DFT results

Compound & Symmetry & Case & Functional & Remark & Result & measured \\
\hline
green phase BaCuO$_{5}$Tm$_{2}$ & - & - & revPBE+D3 & - & total (electronic + ionic) dielectric constant 20.0 & static permittivity 12.8 (ceramic, at 9.77 GHz) \\
spinel CdCr2Se4 & Fd-3m & - & optB88-vdW & - & compression modulus 69 GPa & bulk modulus 81 GPa (powder, 300 K, synchrotron XRD in helium) \\
hausmannite (trimanganese tetroxide) & - & - & DFT (r2SCAN) & the highest of several in any direction; with HSE06's ε∞ & ω$_{LO}$(Γ) 708 cm⁻¹ & - \\
CsCl-type TlI & Pm-3m & - & HSEsol & - & calculated energy gap 2.00 eV & TlI (Cmcm): band gap 2.87 eV (single crystal, 2 K, polarised reflectance) \\
eta-AuSn$_{4}$ & #68 & - & revPBE & - & V/N 26.9 Å³/atom & AuSn4 (Aea2): volume 24.84 Å³/atom (diffraction) \\
B$_{3}$Ba$_{6}$S$_{12}$Sb & #14 & - & r²SCANh & - & E$_{f}$ -1.67 eV atom⁻¹ & - \\
B2 GaRu & - & - & MACE-MPA-0 (a learned potential that was trained on PBE), at its own relaxed structure and not DFT's & - & V/N 14.0 Å³/atom & volume 13.64 Å³/atom (diffraction) \\
Ag$_{2}$I$_{3}$O$_{11}$V & #61 & at the r2SCAN+rVV10 geometry & G0W0 from r²SCAN & - & calculated min. direct gap 2.45 eV & - \\
tetragonal perovskite barium titanium oxide & - & structure relaxed at the r²SCAN level & CAM-B3LYP & - & calculated min. direct gap 6.78 eV & smallest direct gap 3.05 eV (298 K, optical absorption) \\
PbFeO(BO3) & Pnma & - & BLYP & - & lattice constant a 7.482 Å; b-axis length 6.102 Å; c-axis length 8.504 Å & a = 7.009, b = 5.941, c = 8.334 Å (293 K, diffraction, on the paper's own axes) \\
silicon(IV) iodide (SiI$_{4}$) & #205 & - & DFT (r2SCAN) & - & calculated energy gap 3.23 eV & - \\
marcasite-type iron diselenide & #58 & - & vdW-DF2 & - & compression modulus 87 GPa & bulk modulus 114.1 GPa (marcasite type (ferroselite), single crystal, 298 K, third-order Birch-Murnaghan fit, pressure derivative fixed at 4.6, X-ray diffraction under pressure) \\
CoF2 & P42/mnm & - & PBE0 & - & calculated min. direct gap 5.87 eV & - \\
rubidium hexafluorozirconate (Rb$_{2}$ZrF$_{6}$) & #164 & - & revPBE & the highest polar mode's & TO phonon wavenumber at the Brillouin zone centre 458 cm⁻¹ & - \\
zincblende indium monoarsenide & #216 & at the r2SCAN+rVV10 geometry & HISS & - & calculated min. direct gap 0.74 eV & band gap 0.35 eV (298 K) \\
AgAsSe$_{2}$ & #166 & - & B3LYP & - & calculated min. direct gap 1.47 eV & AgAsSe2 (rocksalt (B1), Fm-3m): band gap 0.9 eV \\
KDP-type monoammonium arsenate & - & - & B3LYP & - & E$_{f}$ -0.86 eV atom⁻¹ & formation enthalpy -1059.8 kJ/mol, or -0.91534 eV/atom (single crystal, 298.15 K) \\
CeRu4P12 & Im-3 & - & r²SCAN0 & in its own antiferromagnetic order & total magnetic moment per atom 0.00 μB per atom & - \\
rocksalt muriate of potash & - & - & DFT (LDA) & - & aggregate shear modulus 11.8 GPa; polycrystalline Young's modulus E 30.5 GPa; effective isotropic Poisson ratio 0.291; elastic constant C$_{11}$ 59.4 GPa; elastic constant C$_{12}$ 6.8 GPa; elastic constant C$_{13}$ 6.8 GPa & shear modulus 10.5 GPa (isotropic-solid value), Young's modulus 25 GPa (cubic, polycrystal, 293 K), Poisson's ratio 0.29 (rocksalt), C11 40 GPa (NaCl type, single crystal), C12 7.11 GPa (cubic, single crystal, 298 K) \\
B2 PdAl & Pm-3m & - & DFT (PBE) & - & V/N 14.6 Å³/atom & - \\
rhombohedral samarium metal & - & - & RPBE & - & v$_{L}$ 2.98 km s⁻¹; shear-wave speed 1.76 km s⁻¹; Debye temp. 176 K & longitudinal speed of sound 2.875 km/s (293 K), transverse speed of sound 1.64 km/s, Debye temperature 169 K (α, 0 K, from elastic constants) \\
GeTe$_{4}$Zr & #36 & - & DFT (PBE) & - & lattice constant a 4.027 Å; b-axis length 17.236 Å; c-axis length 11.133 Å & a = 3.979, b = 15.93, c = 10.996 Å (150 K, diffraction, on the paper's own axes) \\
stibnite antimony(III) sulfide & #62 & at the r2SCAN+rVV10 geometry & PBEsol with ACBN0's U's & - & calculated energy gap 1.71 eV & band gap 1.7 eV (orthorhombic stibnite, single crystal, optical absorption) \\
Cs$_{2}$In$_{2}$O$_{16}$Te$_{6}$ & #2 & structure relaxed at the r²SCAN level & PBEsol-1/2 & - & calculated min. direct gap 4.26 eV & - \\
Ho-211 (BaCuHo$_{2}$O$_{5}$) & - & - & r²SCANh & - & V/N 13.4 Å³/atom & volume 13.67 Å³/atom (diffraction) \\
211 MAX phase AlCNb$_{2}$ & - & - & r²SCAN-L & the same as without the splitting, since it is a metal in r²SCAN-L & highest phonon frequency as q → 0 including the nonanalytic term 621 cm⁻¹ & - \\
B2 MgY & - & - & r²SCAN+D3 & - & elastic constant C$_{33}$ 60.2 GPa; elastic constant C$_{44}$ 44.9 GPa; elastic constant C$_{66}$ 44.9 GPa & C44 39 GPa \\
KY(TeO3)2 & Pnma & - & BLYP & - & lattice constant a 14.150 Å; b-axis length 6.112 Å; c-axis length 9.184 Å & a = 13.563, b = 5.991, c = 8.56 Å (298 K, diffraction, on the paper's own axes) \\
Cs$_{2}$Se$_{8}$Sn$_{3}$Zn & #19 & - & r²SCANh & - & V/N 34.3 Å³/atom & volume 32.44 Å³/atom (293 K, diffraction) \\
zincblende boron antimonide & - & - & HSE06+D3 & - & calculated energy gap 1.18 eV & - \\
rutile chromium(IV) oxide & - & - & revPBE+D3 & - & v$_{L}$ 8.92 km s⁻¹; shear-wave speed 4.84 km s⁻¹; Debye temp. 742 K & - \\
fluorite CdF2 & Fm-3m & on the r2SCAN structure & r²SCAN with independent particles and r²SCAN's gap & - & electronic dielectric constant 2.69 & electronic permittivity 2.4 (fluorite, 80 K) \\